DFT results

With r2SCANh, we obtain for Zr<sub>2</sub>SnC MAX phase a lattice constant a of 3.359 Å and a lattice constant c of 14.701 Å. Experimentally, it has a = 3.358, c = 14.57 Å (211 MAX phase).
With DFT (LDA), we obtain for hexagonal YAlO3 [P63/mmc] a lattice constant a of 3.419 Å and a lattice constant c of 11.232 Å. When it is measured, a = 3.68, c = 10.52 Å (diffraction).
Calculations on Li3N [P6/mmm] with DFT (PBE) yield a lattice constant a of 3.634 Å and a lattice constant c of 3.864 Å. Experiment gives Li3N (P6/mmm) a = 3.648, c = 3.875 Å (α).
With revPBE+D3, we obtain for LiSrAlF<sub>6</sub> [P-31c, trigonal] a lattice constant a of 5.150 Å and a lattice constant c of 10.322 Å. Experimentally, it has a = 5.084, c = 10.21 Å (LiCaAlF6 type).